DFT results

Calculations on tetragonal Rb₂KMnF₆ (space group I4/mmm) with PBE+U yield an atomic volume of 18.5 Å3/atom.

Calculations on FeSi-type RuSi (ε_[111] = -3%, uniaxial) with PET-OMat-S (machine-learned potential) yield an atomic volume of 13.1 Å3/atom.

With CHGNet 0.3.0 (machine-learned potential), we obtain for orthorhombic ZrTiSi₄ (space group Amm2) an atomic volume of 15.6 Å3/atom.

With PET-OMAD-S (machine-learned potential), we obtain for rhombohedral YAlO₃ (space group R3̄) an atomic volume of 11.2 Å3/atom. As measured, YAlO3 (P63/mmc) has a volume of 12.34 Å³/atom (diffraction).

With GGA-PBE, we obtain for trigonal Mg₂CdZnO₄ (space group P3m1) (20% unlike-species pairs, P3m1 ordering) an atomic volume of 13.4 Å3/atom.

Calculations on tetragonal BaZrO₂Cl₂ (space group P4mm) with GGA-PBEsol yield an atomic volume of 18.7 Å3/atom.

Calculations on monoclinic Al₅BN₃P₃ (space group Cm) (under 3 GPa pressure) with LAK yield an atomic volume of 13.8 Å3/atom.

Calculations on monoclinic GeSiO₄ (space group Cm) ((100) in-plane biaxial strain of -2%) with PET-MAD-S 1.6 (machine-learned potential) yield an atomic volume of 18.1 Å3/atom.

Calculations on tetragonal TlGaBi₂ (space group P4/mmm) ((001) in-plane biaxial strain of +2%) with GGA-PBEsol yield an atomic volume of 28.0 Å3/atom.

With WC, we obtain for hexagonal Bi₂InGaO₆ (space group P6̄m2) (under 6 GPa pressure) an atomic volume of 14.1 Å3/atom.

Calculations on tetragonal Pb₂HfNbO₆ (space group P4/mmm) (under 5 GPa pressure) with GGA-PBE yield an atomic volume of 13.6 Å3/atom.

Calculations on monoclinic Sn₂Ge₂Se₃Te (space group Pm) ((001) in-plane biaxial strain of -1.5%) with rev-vdW-DF2 yield an atomic volume of 26.4 Å3/atom.